First-principles data

V4GaSi (P4/mmm) by r2SCAN meta-GGA -> crystallographic density D$_{x}$ 6.280 g/cm^3, average nearest-neighbor distance 2.569 Å, cell parameter a 3.128 Å, c-axis length 8.153 Å, ⟨d$_{NN}$⟩ (Si site, 10-fold coordination) 2.591 Å
IrCoPb$_{2}$ (P4/mmm) by r2SCAN meta-GGA -> crystallographic density D$_{x}$ 14.54 g/cm^3, average nearest-neighbor distance 2.906 Å, cell parameter a 3.367 Å, c-axis length 6.703 Å, ⟨d$_{NN}$⟩ (Pb site, 14-fold coordination) 3.105 Å
hcp Ar (P63/mmc) by HSE06+D3 -> crystallographic density D$_{x}$ 1.564 g/cm^3 [expt.: Ar (solid, Fm-3m): density = 1.65 g/cm³ (solid)]
PtTaS2Se2 (C2/m) by r2SCAN+D3(BJ) -> crystallographic density D$_{x}$ 7.846 g/cm^3, average nearest-neighbor distance 2.466 Å, cell parameter a 13.02 Å, cell length b 3.562 Å, c-axis length 6.141 Å, β (conventional cell) 117.2 degrees
PbCd$_{2}$S$_{3}$ (P3m1) by HSE06 hybrid DFT -> crystallographic density D$_{x}$ 5.123 g/cm^3, average nearest-neighbor distance 2.595 Å, cell parameter a 4.215 Å, c-axis length 22.25 Å, mean first-shell distance at the S site 2.619 Å
Ir$_{3}$RhPt$_{2}$ (P3m1) by r2SCAN meta-GGA -> crystallographic density D$_{x}$ 20.31 g/cm^3, average nearest-neighbor distance 2.695 Å, cell parameter a 2.733 Å, c-axis length 13.52 Å, ⟨d$_{NN}$⟩ (Ir site, 12-fold coordination) 2.721 Å
Mn$_{2}$PdFe$_{9}$ (P4/mmm) by GGA-PBEsol -> crystallographic density D$_{x}$ 8.865 g/cm^3, average nearest-neighbor distance 2.421 Å, cell parameter a 3.970 Å, c-axis length 8.544 Å, ⟨d$_{NN}$⟩ (Mn site, 8-fold coordination) 2.407 Å
Sn2S2SeTe (P21/m) by GGA-PBEsol -> crystallographic density D$_{x}$ 5.423 g/cm^3, average nearest-neighbor distance 2.660 Å, cell parameter a 6.248 Å, cell length b 3.780 Å, c-axis length 13.18 Å, β (conventional cell) 91.44 degrees
Rb$_{3}$TcH$_{6}$ (Fm$\bar{3}$m) by r2SCAN meta-GGA -> crystallographic density D$_{x}$ 3.410 g/cm^3, average nearest-neighbor distance 2.142 Å, cell parameter a 8.887 Å, ⟨d$_{NN}$⟩ (Tc site, 6-fold coordination) 1.772 Å
CuSn$_{2}$Sb$_{3}$ (Cm) by GGA-PBEsol -> crystallographic density D$_{x}$ 5.944 g/cm^3, average nearest-neighbor distance 2.653 Å, cell parameter a 7.699 Å, cell length b 13.35 Å, c-axis length 7.691 Å, β (conventional cell) 109.6 degrees
double perovskite Cs$_{2}$NaInCl$_{6}$ by GGA-PBEsol -> crystallographic density D$_{x}$ 3.538 g/cm^3, average nearest-neighbor distance 2.776 Å, cell parameter a 10.50 Å, ⟨d$_{NN}$⟩ (In site, 6-fold coordination) 2.515 Å [expt.: a = 10.53 Å (cubic double perovskite, 300 K, powder X-ray diffraction refinement)]
Hf$_{3}$Pt$_{4}$Ge$_{4}$ (Immm) by r2SCAN meta-GGA -> crystallographic density D$_{x}$ 14.32 g/cm^3, average nearest-neighbor distance 2.564 Å, cell parameter a 4.066 Å, cell length b 6.877 Å, c-axis length 13.32 Å, ⟨d$_{NN}$⟩ (Pt site, 10-fold coordination) 2.767 Å
HfCoGa$_{5}$ (P4/mmm) by r2SCAN meta-GGA -> crystallographic density D$_{x}$ 8.871 g/cm^3, average nearest-neighbor distance 2.541 Å, cell parameter a 4.098 Å, c-axis length 6.531 Å, ⟨d$_{NN}$⟩ (Hf site, 14-fold coordination) 2.925 Å
BeZrIrAl (P-42m) by r2SCAN meta-GGA -> crystallographic density D$_{x}$ 8.740 g/cm^3, average nearest-neighbor distance 2.588 Å, cell parameter a 6.340 Å, c-axis length 6.039 Å
V$_{2}$GaB (P6$_{3}$/mmc) by r2SCAN meta-GGA -> crystallographic density D$_{x}$ 6.137 g/cm^3, average nearest-neighbor distance 2.225 Å, cell parameter a 2.967 Å, c-axis length 12.95 Å, ⟨d$_{NN}$⟩ (B site, 6-fold coordination) 2.070 Å
Fe2InN (P63/mmc) by GGA-PBEsol -> crystallographic density D$_{x}$ 8.598 g/cm^3, average nearest-neighbor distance 2.134 Å, cell parameter a 2.951 Å, c-axis length 12.32 Å, ⟨d$_{NN}$⟩ (Fe site, 3-fold coordination) 1.918 Å
C$_{22}$H$_{15}$F$_{2}$O$_{6}$P (P1) by rVV10 -> crystallographic density D$_{x}$ 1.478 g/cm^3, average nearest-neighbor distance 1.184 Å, cell parameter a 7.717 Å, cell length b 7.942 Å, c-axis length 9.353 Å, mean first-shell distance at the F site 1.395 Å
CuAl2O4 (Fd-3m), -1% uniaxial strain along [001] by r2SCAN meta-GGA (remark: doubtful: the cells may differ in a second way, such as a distortion that only some of them made, so their differences needn't come from the stated change) -> crystallographic density D$_{x}$ 4.541 g/cm^3, distance from aluminum to the closest atom in its first coordination shell 1.907 Å, d$_{max}$ from Al to its first coordination shell 1.931 Å, mean strain normal to the load axis 0.997 % [expt.: unstrained CuAl2O4 (Fd-3m): density = 4532 kg/m³ (293 K)]
MgCd$_{2}$ZnTe$_{4}$ (P$\bar{4}$2m) by GGA-PBEsol -> crystallographic density D$_{x}$ 5.292 g/cm^3, average nearest-neighbor distance 2.705 Å, cell parameter a 6.387 Å, c-axis length 6.345 Å, ⟨d$_{NN}$⟩ (Te site, 4-fold coordination) 2.761 Å
SrPdP$_{2}$O$_{6}$ (R3) by r2SCAN meta-GGA -> crystallographic density D$_{x}$ 3.664 g/cm^3, average nearest-neighbor distance 1.666 Å, cell parameter a 5.932 Å, c-axis length 15.70 Å, ⟨d$_{NN}$⟩ (P site, 6-fold coordination) 2.326 Å
MgCd$_{2}$Hg$_{2}$Se$_{5}$ (C2) by HSE06 hybrid DFT -> crystallographic density D$_{x}$ 6.062 g/cm^3, average nearest-neighbor distance 2.638 Å, cell parameter a 6.124 Å, cell length b 30.56 Å, c-axis length 6.120 Å, β (conventional cell) 90.00 degrees
Bi$_{2}$Ga$_{2}$Se$_{3}$Te$_{3}$ (R3m) by r2SCAN+rVV10 -> crystallographic density D$_{x}$ 6.942 g/cm^3, average nearest-neighbor distance 2.816 Å, cell parameter a 4.057 Å, c-axis length 59.26 Å, ⟨d$_{NN}$⟩ (Ga site, 6-fold coordination) 2.792 Å
Y2Hg2In (P4/mbm) by r2SCAN meta-GGA -> crystallographic density D$_{x}$ 9.054 g/cm^3, average nearest-neighbor distance 2.992 Å, cell parameter a 7.920 Å, c-axis length 4.057 Å, ⟨d$_{NN}$⟩ (Hg site, 9-fold coordination) 3.082 Å
Ag (Im-3m) by r2SCAN meta-GGA -> crystallographic density D$_{x}$ 10.24 g/cm^3, average nearest-neighbor distance 2.832 Å, cell parameter a 3.270 Å, ⟨d$_{NN}$⟩ (Ag site, 8-fold coordination) 2.832 Å [expt.: Ag (Fm-3m): density = 10.5 g/cm³ (bulk)]